Computed values

Task: estimate the rVV10 result for C₃H₆CrN₂O₆ (P2₁/m).
Answer: volume 10.2 Å³ per atom

Q: What does DFT-PBEsol give for Pd₂CuSb (Immm)?
A: The volume is 15.4 Å³ per atom.

Task: estimate the SevenNet-0 (machine-learned potential) result for HfTa₃Nb₃C₇ (R3m) (at 2.5 GPa).
Answer: volume 11.4 Å³ per atom

Q: What does mBEEF give for Pt2GeSi (P4/nmm)?
A: The volume is 14.8 Å³ per atom.

Q: What does DFT-HSE06 give for wurtzite HgTe (P6₃mc)?
A: The volume is 35.5 Å³ per atom.
Measurements on HgTe (F-43m) find a volume of 34.01 Å³/atom (diffraction).

Q: What does CHGNet 0.3.0 (machine-learned potential) give for Cs₂IrF₆ (Fm3̄m)?
A: The volume is 21.9 Å³ per atom.
When Cs2IrF6 (P-3m1) is measured, the volume is 18.78 Å³/atom (296 K, diffraction).

Task: estimate the DFT (LDA) result for Rn (Im3̄m).
Answer: volume 56.0 Å³ per atom

Task: estimate the DFT-PBEsol result for YTaN₂ (P3m1) (P3m1 site ordering, fraction of unlike pairs = 38%).
Answer: volume 11.9 Å³ per atom

Task: estimate the DFT-HSE06 result for Cs₂NaNF₆ (Fm3̄m) (at 9 GPa).
Answer: volume 13.7 Å³ per atom

Task: estimate the r2SCAN0 result for Na2InH5 (P4/mmm).
Answer: volume 14.7 Å³ per atom

Task: estimate the PET-MAD-S 1.6 (machine-learned potential) result for Li2GeF6 (R3).
Answer: volume 10.6 Å³ per atom
In the lab, Li2GeF6 (P321) shows a volume of 10.48 Å³/atom (diffraction).

Task: estimate the DFT-r2SCAN result for SrTiN₂O₈ (C2/c).
Answer: volume 11.5 Å³ per atom

Q: What does DFT-PBEsol give for Co₉ZnGa₂ (P4/mmm) (at 4 GPa)?
A: The volume is 10.8 Å³ per atom.

Task: estimate the DFT-PBEsol result for Ag₂Li₂TiS₄ (C2).
Answer: volume 20.4 Å³ per atom

Task: estimate the DFT-PBEsol result for NiMo₈ (I4/mmm).
Answer: volume 14.9 Å³ per atom

Q: What does rVV10 give for Pu₄BiSb₃ (Pm3̄m)?
A: The volume is 32.3 Å³ per atom.

Task: estimate the PET-MAD-S 1.6 (machine-learned potential) result for GaBSbAs (Pmm2).
Answer: volume 20.4 Å³ per atom

Task: estimate the PET-MAD-S 1.6+D3(BJ) (machine-learned potential) result for K₃ScF₆ (I4/m).
Answer: volume 16.9 Å³ per atom

Q: What does SevenNet-l3i5 (machine-learned potential) give for InSb (P6₃/mmc)?
A: The volume is 29.6 Å³ per atom.
Experiment gives InSb (F-43m) a volume of 34.12 Å³/atom (diffraction).

Q: What does DFT-r2SCAN give for 51R-SiC (R3m) (+3.6% strain applied along the [0001] axis)?
A: The volume is 10.6 Å³ per atom.
Experimentally, unstrained SiC (51-layer polytype, R3m) has a volume of 10.34 Å³/atom (diffraction).

Q: What does SCAN+rVV10 give for MnAu₃ (Pm3̄m) (remark: not the ground state)?
A: The volume is 16.5 Å³ per atom.

Task: estimate the rVV10 result for L12 LaPd3 (Pm-3m).
Answer: volume 19.4 Å³ per atom
In the lab, it shows a volume of 18.85 Å³/atom (diffraction).

Q: What does MACE-MPA-0 (machine-learned potential) give for CrAgNi₂ (F222)?
A: The volume is 13.4 Å³ per atom.

Q: What does TM give for BaAgNaSe₂ (Cmme)?
A: The volume is 26.2 Å³ per atom.